| Crystal | Space group | Case | Theory | Remark | Result | observed |
|---|---|---|---|---|---|---|
| orthorhombic strontium cadmium antimonide (Sr2CdSb2) | Cmc21, No. 36 | - | DFT-PBEsol | - | atomic volume 32.6 A^3/atom | - |
| post-perovskite MgGeO3 | Cmcm | Mo substituting for Ge, 1 in 6 | DFT-PBEsol | - | total spin moment ms of the cell 2 μ_B | - |
| Mg2B | P-3m1 | Ga substituting for B, 1 in 18 | DFT (r2SCAN) | - | lattice parameter a 3.189 Å; c 11.07 Å; doped-site bond distance d_avg, averaged over the 3 nearest neighbours 2.032 Å; atomic volume change ΔΩ/Ω0 2.776 % | - |
| Tl4ZrTe4 | C2/m | Sb substituting for Te (next to 4 Tl and 2 Zr), 1 in 12 | DFT (LDA) | doubtful: it includes the strain energy of another functional's geometry | energy of substitution 1.10 eV | - |
| rhombohedral barium nickel fluoride (BaNiF6) | R-3m, No. 166 | (11-20) slab, 7.3 Å slab | DFT-PBEsol | - | computed E_gap 1.41 eV | - |
| cubic copper zinc telluride (Cu3ZnTe4) | P-43m, No. 215 | neutral O_i, 32-atom supercell, referenced to the pure elements | DFT (r2SCAN) | doubtful | E_f -0.63 eV | - |
| trigonal Sc2Ir3Ga intermetallic | P-3m1, No. 164 | Sn_Ga, 1-in-6 replacement | DFT-PBEsol | - | N(E) within ~0.4 eV of EF 0.408 states/eV per atom | - |
| triclinic silver gold oxide (AgAu3O6) | P1, No. 1 | - | DFT (r2SCAN) | - | atomic volume 13.1 A^3/atom | - |
| Y2PtIn | P4/mmm | (110) surface, 5.0 Å film | rMS-RPBEl | - | work function Φ 3.07 eV | - |
| KMg2Cd2As3 | R-3m | - | PET-MAD-S 1.6 (machine-learned potential) | - | lowest zone-center optical phonon frequency (negative if imaginary) 47.43 cm⁻¹ | - |
| tetragonal titanium palladium silicide (Ti2PdSi2) | P4/mbm, No. 127 | (100) slab, 6.2 Å slab | optB88-vdW | - | work function Φ 3.91 eV | - |
| RbSiH3 | P21/m | (010) surface, 13.4 Å film | HISS+SOC | - | ionization potential (IP) 4.58 eV | - |
| rhombohedral ordered In0.6Ga0.4P0.8Sb0.2 | R3m, No. 160 | - | DFT (r2SCAN) | - | computed E_gap 0.00 eV | - |
| GeO2 | C2/m | (001) surface, 15.1 Å film | hybrid DFT (HSE06) | - | ionization potential (IP) 9.58 eV | - |
| SmScO3 | Pnma | (100) surface, 5.7 Å film | DFT-PBEsol | - | magnetization M 1.00 μ_B/atom | - |
| tetragonal WPd12Sn3 intermetallic | P4/mmm, No. 123 | - | hybrid DFT (HSE06) | - | enthalpy of formation -0.50 eV/atom | - |
| cesium potassium gold arsenide (Cs3K2AuAs2) | - | (11-20)-oriented slab, approximately 9 Å thick, indexed in the ordered unit cell, with Ag on the outermost Au sites | hybrid DFT (HSE06) | - | computed direct gap Eg,dir 0.677 eV | - |
| hexagonal lanthanum yttrium oxide (LaYO3) | P6/mmm, No. 191 | (10-11) slab, 4.0 Å slab | hybrid DFT (HSE06) | - | ⟨dNN⟩ 2.159 Å; slab thickness between the outermost nuclei 2.509 Å; shortest interatomic distance d_min 2.136 Å | - |
| Ba5LaO6 | C2/m | neutral He interstitial, 36-atom cell, from the pure elements | SevenNet-l3i5 (machine-learned potential) | - | E_f -0.16 eV | - |
| tetragonal ordered W0.5Mo0.5Si | P4mm, No. 99 | Ta_Mo, 1-in-8 replacement | MACE-MPA-0 (machine-learned potential) | - | energy of substitution 0.10 eV | - |
| hexagonal PtAg5 intermetallic | P-62m, No. 189 | (10-10) slab, 4.3 Å slab | r²SCAN+SOC | doubtful: it includes the strain energy of another functional's geometry | surface energy per unit area 1.09 J/m² | - |
| MgCd6ZnSe8 | I-4m2 | Sb substituting for Se (next to 3 Cd and 1 Mg), 1 in 16 | DFT-PBEsol | doubtful | total spin moment ms of the cell 1 μ_B; maximum local spin moment 0.289 μ_B | - |
| monoclinic sodium yttrium oxide (NaYO2) | C2/c, No. 15 | neutral Na_Y (site 2 of 2), 32-atom supercell, referenced to the pure elements | PET-OMat-S (machine-learned potential) | - | E_f 8.43 eV | - |
| trigonal Hf2S4Se2Zr | P3m1, No. 156 | Te_Se (next to 3 Hf), 1-in-8 replacement | DSH | - | computed largest gap near EF 1.006 eV; computed highest occupied to lowest unoccupied eigenvalue gap 1.006 eV | - |
| RbEuS2 | R-3m | - | rMS-RPBEl | - | N(E) within ~0.4 eV of EF 1.007 states/eV per atom; degree of spin polarisation around EF 98.37 %; maximum local spin moment 6.223 μ_B | - |
| hexagonal potassium telluride (KTe) | P63/mmc, No. 194 | - | DFT-PBEsol | - | atomic volume 40.0 A^3/atom | volume 42.70 Å³/atom (diffraction) |
| Ru2RhCo3Al6 | Pm | neutral Co vacancy (site 1 of 3), 36-atom cell, from the pure elements | DFT-PBEsol | - | E_f 1.51 eV | - |
| orthorhombic Sr5Tl3 intermetallic | Fmmm, No. 69 | neutral V_Tl (site 1 of 3), supercell of 32 atoms | r²SCAN+SOC | - | N(E) within ~0.4 eV of EF 0.933 states/eV per atom | - |
| YIn15P16 | Im-3m | - | DFT (r2SCAN) | - | N(E) within ~0.4 eV of EF 0.442 states/eV per atom | - |
| tetragonal Hf3TaFe4 intermetallic | P4/mmm, No. 123 | (110) slab, 8.7 Å slab | DFT (r2SCAN) | - | work function Φ 4.47 eV | - |
| orthorhombic ordered W0.25Mo0.75SeTe | Pmm2, No. 25 | neutral W_Se (next to 2 Mo and 1 W), 24-atom supercell, referenced to the pure elements | hybrid DFT (HSE06) | doubtful: it includes the strain energy of another functional's geometry | E_f 6.02 eV | - |
| tetragonal calcium yttrium sulfide (CaYS2) | P4/mmm, No. 123 | (110) slab, 8.3 Å slab | DFT (r2SCAN) | - | N(E) within ~0.2 eV of EF 0.272 states/eV per atom | - |